1. orthorhombic Pt-Ni-Al compound PtNi₂Al₃ (Cmmm, #65), (100) facet, 4.1 Å thick: PBEsol calculated E_g 0.00 eV
2. trigonal Cd₅MgS₅Se (P31m, #157), (101̄0) facet, 12.4 Å thick: HSE06@PBE calculated E_g 2.69 eV
3. pyrite-type ZnS₂, (001) facet, 6.0 Å thick: PBE calculated E_g 1.48 eV; vs measured: bulk ZnS2 (Pa-3): band gap = 2.7 eV
4. monoclinic BiSbTe₃ (P2₁/m, #11), atomically thin sheet, layer number N = 1: PBE0@PBE calculated E_g 1.86 eV
5. rock-salt ScN (Fm-3m): HSE06 calculated E_g 0.90 eV; vs measured: band gap = 0.9 eV
6. hexagonal molybdenum indium selenide Mo₃InSe₃ (P6₃/m, #176), (0001) facet, 11.1 Å thick: r2SCAN calculated E_g 0.00 eV; vs measured: bulk Mo3InSe3 (P63/m): band gap = 0 eV (a metal, no gap)
7. CdZn2O3 (Cmc21): HSE06@PBE calculated E_g 1.76 eV
8. monoclinic CdSbS₂Br (C2/m, #12): HSE06@PBE calculated E_g 2.28 eV
9. orthorhombic Ti-Mo-Co compound TiMoCo (Ima2, #46): RPBE calculated E_g 0.00 eV
10. 4H-Si: HSEsol calculated E_g 1.09 eV; vs measured: Si (adamantine, Fd-3m): band gap = 1.12 eV (300 K)
11. orthorhombic ZnSb (Pbca, #61), (001) facet, 12.3 Å thick: PBE calculated E_g 0.28 eV; vs measured: bulk ZnSb (Pbca): band gap = 0.5 eV
12. SnGe5C6 (Cm): HSE06 calculated E_g 2.17 eV
13. orthorhombic InAl₂SbAs₂ (Imm2, #44), (100) facet, 4.2 Å thick: LDA calculated E_g 1.47 eV
14. monoclinic BiNbS₂Se₂ (Pm, #6), atomically thin sheet, 3L: HSE06 calculated E_g 0.47 eV
15. orthorhombic titanium niobium boride TiNbB₂ (Amm2, #38), (010) facet, 6.6 Å thick: PBE calculated E_g 0.00 eV
16. orthorhombic BaI₂: PBEsol calculated E_g 3.16 eV
17. orthorhombic SnSiO₄ (Cmmm, #65): HSE06@PBE calculated E_g 4.03 eV
18. hexagonal Pb-Ti compound PbTi₃ (P6₃/mmc, #194): LDA calculated E_g 0.00 eV
19. Tl (P63/mmc), (0001) surface, 13.9 Å film: r2SCAN calculated E_g 0.00 eV; vs measured: bulk Tl (P63/mmc): band gap = 0 eV (a metal, no gap)
20. cubic Na₃SbS₄ (I4̄3m, #217), (001) facet, 7.1 Å thick: HSE06@PBE calculated E_g 3.31 eV
21. CuCrS2 (R3m), (11-20) surface, 5.2 Å film: r2SCAN calculated E_g 0.00 eV; vs measured: CuCrS2 (R3m): band gap = 0.83 eV (nanostructure, UV-vis-NIR absorption)
22. CuPt-ordered GaAlAs2 (R3m), (11-20) surface, 12.1 Å film: MS2 calculated E_g 1.15 eV
23. YInSc2Ga2N6 (C2): B3LYP calculated E_g 3.23 eV
24. CoNiGeSi (P21/m): optB88-vdW calculated E_g 0.00 eV
25. orthorhombic tin sulfide SnS (Pnma, #62), (010) facet, 4.0 Å thick: PBEsol calculated E_g 1.20 eV; vs measured: bulk SnS (Pnma): band gap = 1.07 eV
26. orthorhombic lead bromide PbBr₂ (Cmce, #64), atomically thin sheet, 3L: r2SCAN+rVV10 calculated E_g 3.01 eV; vs measured: bulk PbBr2 (Pnma): band gap = 4.1 eV (8 K, two-photon excitation spectroscopy)
27. hexagonal WSi₂, (0001) facet, 11.1 Å thick: PW91 calculated E_g 0.00 eV; vs measured: WSi2 (hexagonal, P6222): band gap = 0.4 eV (film, resistivity vs temperature)
28. cubic Au-Sn compound AuSn₂ (Fm3̄m, #225), (111) facet, 3.8 Å thick: LDA calculated E_g 0.00 eV; vs measured: bulk AuSn2 (Pbca): band gap = 0 eV (a metal, no gap)
29. monoclinic Sn₂Ge₃SeTe₄ (Cm, #8), (010) facet, 4.2 Å thick: HSE06 (remark: doubtful: the k-mesh, or the interpolation on it, may be too coarse) calculated E_g 1.12 eV
30. BaAg2As2 (I4/mmm), (100) surface, 4.5 Å film: PBE calculated E_g 0.00 eV
31. tetragonal Li₂ClF (P4/mmm, #123), (110) facet, 11.8 Å thick: LDA (remark: doubtful: the cells may differ in a second way, such as a distortion that only some of them made, so their differences needn't come from the stated change) calculated E_g 6.29 eV
32. wurtzite HgS (P6₃mc, #186), (101̄0) facet, 14.7 Å thick: HSE06 calculated E_g 1.03 eV; vs measured: bulk HgS (red HgS, P3121): band gap = 2.1 eV